Calculated properties

CsGa2KPb2 in P4mm
functional: PET-MAD-S 1.6 (machine-learned potential)
remark: doubtful: it relaxed to a cell whose proportions differ from the given one's by over 8%
G_VRH: 8.73 GPa
E_VRH: 22.74 GPa
stiffness matrix element C11: 35.92 GPa
stiffness matrix element C12: 14.14 GPa
stiffness matrix element C13: 12.01 GPa
stiffness matrix element C33: 26.77 GPa

Ag7F31Zr6 in R-3, uniaxial [11-20] strain of +0.5%
functional: HSE06 hybrid DFT
computed band gap E_g: 4.90 eV

AgIn2F7 in R-3m
functional: HSE06 hybrid DFT
computed band gap E_g: 2.61 eV

Au6HfMn in C2/m
functional: DFT (PBEsol)
bulk modulus B_0: 166 GPa

Y2Co5As2 in P4/mmm
functional: PET-OMat-S (machine-learned potential)
remark: without LO-TO splitting
highest optical phonon frequency at Γ: 334 cm^-1

VPt3 in Pm-3m, +3% biaxial strain in the (001) plane
functional: CHGNet 0.3.0 (machine-learned potential)
mean atomic volume: 15.2 A^3/atom
lab value: unstrained VPt3 (Pm-3m): volume = 14.59 Å³/atom (diffraction)

chalcopyrite AlCuSe2
functional: GLLB-SC
m_h* (harmonic average over directions): 0.497 m_e

BeHg4S2Se3 in Imm2, at a pressure of 4 GPa
functional: SG4
mean atomic volume: 23.3 A^3/atom

Br5ITi2 in Amm2
functional: HSE06+D3
mean atomic volume: 31.4 A^3/atom

Pb2CSn in Ama2, +1% biaxial strain in the (001) plane
functional: HSE06 hybrid DFT
computed band gap E_g: 0.00 eV

Ni3Pb in Pm-3m
functional: MACE-MPA-0 (machine-learned potential)
ΔE_f: 0.15 eV/atom

Hf3Si in Cmcm
functional: HSE06 hybrid DFT
remark: doubtful: it includes the strain energy of another functional's geometry
ΔE_f: -0.28 eV/atom

At2Zn in I-42d
functional: r2SCAN meta-GGA
stiffness matrix element C13: 9.67 GPa
stiffness matrix element C33: 18.10 GPa
stiffness matrix element C44: 11.12 GPa
ν_VRH: 0.230
polycrystalline longitudinal sound velocity: 1.647 km/s
polycrystalline shear wave velocity: 0.975 km/s

Co6NbW in P-3m1
functional: PET-OMat-S (machine-learned potential)
G_VRH: 124.0 GPa
E_VRH: 316.7 GPa
stiffness matrix element C11: 419.8 GPa
stiffness matrix element C12: 168.1 GPa
stiffness matrix element C13: 128.1 GPa
stiffness matrix element C33: 440.4 GPa

BiCu2Ni6SbSn4 in P1
functional: HSE06 hybrid DFT
electronic DOS in a window of about ±0.4 eV centered on the Fermi energy: 0.316 states/eV per atom

C2GaSTi4 in P-6m2
functional: HSE06 hybrid DFT
wavenumber of the lowest-lying optical phonon at the Brillouin zone centre (negative if imaginary): 107.3 cm^-1

Ge4NiPd2Pt in Pm, uniaxial [001] strain of +1.5%
functional: MS2
electronic DOS in a window of about ±0.2 eV centered on the Fermi energy: 0.307 states/eV per atom

AsFe2Ni9 in P4/mmm
functional: r2SCAN meta-GGA
electronic DOS in a window of about ±0.4 eV centered on the Fermi energy: 0.669 states/eV per atom
spin polarization P close to the Fermi level: -51.56 %
max. atomic spin moment m_s: 3.198 Bohr magnetons

L12 Fe3Ge, (001) in-plane biaxial strain of +2%
functional: r2SCAN meta-GGA
net spin moment: 1.96 μ_B/atom
lab value: unstrained Fe3Ge (cubic L1_2 (ε1), Pm-3m): saturation moment per atom = 1.65 μB (0 K)

NiO in Fm-3m, +1.6% biaxial strain in the (001) plane
functional: r2SCAN meta-GGA
remark: not the ground state; doubtful: two programs disagree under PBEsol
net spin moment: 1.00 μ_B/atom

AgC2F6O6Se2 in P-1
functional: SCAN+rVV10
electronic DOS in a window of about ±0.4 eV centered on the Fermi energy: 0.156 states/eV per atom

Zn2Cd3Se3Te2 in R3m
functional: Stillinger-Weber (force field)
G_VRH: 24.67 GPa
E_VRH: 64.07 GPa
stiffness matrix element C11: 88.72 GPa
stiffness matrix element C12: 36.69 GPa
stiffness matrix element C13: 33.76 GPa
stiffness matrix element C33: 91.46 GPa

C12H36Br2P4Tc in I-42m, at a pressure of 2 GPa
functional: DFT (PBEsol)
net spin moment: 0.02 μ_B/atom

BaGeO5Zr in C2/c
functional: DFT (PBEsol)
onset energy of strong light absorption (abs. coeff. 10/μm): 4.713 eV
reflectivity R(λ = 589 nm): 12.61 %
n(589 nm): 2.101
imaginary part of the refractive index at 589 nm: 0.000
n(193 nm): 1.868
imaginary part of the refractive index at 193 nm: 1.013